{"compound": "Ti5In2Bi", "space_group": "I4/mmm", "method": "HISS", "electronic density of states near the Fermi level (within about 0.2 eV) [states/eV per atom]": 0.534}
{"compound": "monoclinic Ti2PdSi2", "space_group": "C2/m, #12", "method": "r2SCAN", "electronic density of states near the Fermi level (within about 0.4 eV) [states/eV per atom]": 0.575}
{"compound": "tetragonal TiCoAgAl", "space_group": "P4mm, #99", "system": "neutral V_Co, 32-atom supercell, elemental reference states", "method": "PBEsol", "remark": "doubtful: the cells may be in different spin or electronic states, so their differences needn't come from the stated change", "defect formation energy [eV]": 1.47}
{"compound": "orthorhombic TiMo2TaSe8", "space_group": "Pmm2, #25", "system": "Bi_Mo (site 2 of 2), 1 in every 8 substituted", "method": "rVV10", "substitution energy E_sub [eV]": 2.50}
{"compound": "monoclinic Ba2In3Bi2(100) surface", "space_group": "C2/m, #12", "system": "slab thickness = 17.3 Å", "method": "optB88-vdW", "computed band gap Eg [eV]": 0.00}
{"compound": "hexagonal Y6RhIn2", "space_group": "P-62m, #189", "system": "neutral V_Y (14-fold site), 27-atom supercell", "method": "HSE06", "electronic density of states near the Fermi level (within about 0.4 eV) [states/eV per atom]": 0.872}
{"compound": "cubic platinum disulphide(001) surface", "space_group": "Fd-3m, #227", "system": "slab thickness = 12.5 Å", "method": "TPSS", "remark": "doubtful: it includes the strain energy of another functional's geometry", "specific surface energy [J m-2]": 0.81}
{"compound": "low-temperature monoclinic bismuth orthophosphate", "method": "HSE06", "computed maximum bandgap in the neighbourhood of the Fermi energy [eV]": 5.387, "computed energy separation between the highest filled and lowest empty states [eV]": 5.387, "experiment": "optical gap 3.8 eV (from a Tauc plot for an indirect gap, at an unstated temperature, by diffuse reflectance, on a powder)"}
{"compound": "MoCr", "system": "(110)-cut slab, thickness ~10 Å, Fe replacing the outermost Cr atoms", "method": "v2-sregTM", "remark": "doubtful", "largest single-site spin moment (m_max) [μB]": 1.572}
{"compound": "Nb14RuPt", "space_group": "Cmmm", "system": "neutral Nb vacancy (site 2 of 6), 32-atom cell", "method": "r2SCAN", "avg. 1NN radial relaxation around the defect (+ outward, − inward) [Å]": -0.049, "maximum host-atom displacement [Å]": 0.061}
{"compound": "tetragonal Co5Pd3", "space_group": "I4/mmm, #139", "system": "Ni_Co (next to 8 Co and 4 Pd), doped with 20% nickel", "method": "PBEsol", "a-axis lattice constant [Å]": 5.148, "lattice constant c [Å]": 7.350, "average of the 12 shortest interatomic distances from the doping site [Å]": 2.582, "change in average atomic volume [%]": -0.035}
{"compound": "Ge9S9AsSe8", "system": "freestanding sheet, small pair separation", "method": "r2SCAN", "remark": "doubtful: the cell's symmetry or starting geometry may have kept it from a lower structure", "pairwise interaction energy ΔE_int (positive = repulsive) [eV]": -1.970}
{"compound": "monoclinic Ag4PtCu3", "space_group": "C2/m, #12", "method": "vdW-DF2", "remark": "doubtful: it includes the strain energy of another functional's geometry", "ΔHf [eV per atom]": 0.18}
{"compound": "trigonal Cr3HfTi2N6", "space_group": "P3m1, #156", "system": "Mn_Cr (site 1 of 3), 1 in every 12 substituted", "method": "r2SCAN", "a-axis lattice constant [Å]": 3.038, "lattice constant c [Å]": 14.52, "average of the 6 shortest interatomic distances from the doping site [Å]": 2.175, "change in average atomic volume [%]": 0.642}
{"compound": "cubic LaScAl2", "space_group": "Fm-3m, #225", "system": "neutral V_La, 32-atom supercell, elemental reference states", "method": "HSE06", "remark": "doubtful: it includes the strain energy of another functional's geometry", "defect formation energy [eV]": 1.01}
{"compound": "trigonal Sr3Mg2Cu2As4", "space_group": "P-3m1, #164", "system": "Sc_Mg, 1 in every 8 substituted", "method": "PBEsol", "computed energy separation between the highest filled and lowest empty states [eV]": 0.000}
{"compound": "monoclinic Ba2CN2I2(010) surface", "space_group": "C2/m, #12", "system": "slab thickness = 9.5 Å", "method": "HISS", "computed minimum direct band gap [eV]": 4.570}
{"compound": "rhombohedral K2TlSbCl6", "space_group": "R3, #146", "method": "mTASK", "computed maximum bandgap in the neighbourhood of the Fermi energy [eV]": 3.754, "computed energy separation between the highest filled and lowest empty states [eV]": 3.754}
{"compound": "stannite-type Cu2HgSnSe4", "system": "In_Sn, 1 in every 5 substituted", "method": "r2SCAN", "substitution energy E_sub [eV]": -0.53}
{"compound": "rhombohedral ordered In0.2Al0.8P0.6Sb0.4(11-20) surface", "space_group": "R3m, #160", "system": "slab thickness = 4.1 Å", "method": "r2SCAN", "EA [eV]": 3.61}
{"compound": "trigonal HfNiAuAl", "space_group": "P-3m1, #164", "system": "neutral V_Au, 32-atom supercell, elemental reference states", "method": "HSE06", "remark": "doubtful: it includes the strain energy of another functional's geometry", "defect formation energy [eV]": 1.88}
{"compound": "rhombohedral Mn5Al8", "space_group": "R3m, #160", "system": "Co_Al (next to 8 Al and 4 Mn), 1 in every 16 substituted", "method": "PBEsol+DMFT", "maximum long-time d-shell magnetic moment in the paramagnetic phase [μB]": 1.046, "maximum equal-time d-shell moment [μB]": 2.208}
{"compound": "TaMnPt2", "space_group": "I4/mmm", "system": "(100) surface, 3.9 Å film", "method": "BEEF-vdW", "computed band gap Eg [eV]": 0.00}
{"compound": "orthorhombic Ru3NiAl6", "space_group": "Amm2, #38", "method": "MACE-MPA-0 (machine-learned potential)", "lowest zone-center optical phonon frequency (negative if imaginary) [cm-1]": 128.2}